Simulation summary

DFT (PBEsol) run on Cu2NiSnO4 (P2/m, monoclinic), udud magnetic order finished: net moment = 0.00 μB per atom
MACE-MPA-0+D3(BJ) (machine-learned potential) run on InCuS2 (R-3m, rhombohedral) finished: energy of formation = -0.42 eV per atom [experiment: InCuS2 (I-42d): formation enthalpy -222 kJ/mol (give or take 0.034, from 902 to 1,110 K, by Knudsen-cell mass spectrometry)]
BEEF-vdW run on beta-tungsten monoboride, uniaxially strained by +0.8% along [010] finished: density of states within about 0.2 eV of the Fermi level = 0.422 states/eV per atom, mean Fermi velocity = 6.325 10⁵ m/s, energy relative to the unstrained cell = 0.733 meV/atom, uniaxial stress, positive in tension = 2.515 GPa
DFT-LDA run on SnSe (tin selenide), nanosheet finished: ionization potential = 4.41 eV
DFT (PBEsol) run on Hf2CoIn (P4/mmm, tetragonal), in the ferromagnetic phase finished: density of states within about 0.4 eV of the Fermi level = 0.928 states/eV per atom, spin polarisation near the Fermi level = 1.50 %, largest spin moment on one atom = 0.746 μB
r2SCAN meta-GGA run on CsPH (C2/m, monoclinic), in the CsAsH lattice finished: mean distance to the nearest neighbour = 1.987 Å, mean distance from the P site to its first shell of neighbours = 1.434 Å
DFT (PBEsol) run on W3VMn8 (P3m1), +1.2% biaxial strain in the (0001) plane finished: calculated band gap = 0.00 eV
r2SCAN meta-GGA run on In2AlAs3 (Cmcm), on the lattice of In2AlSb3 finished: calculated band gap = 0.00 eV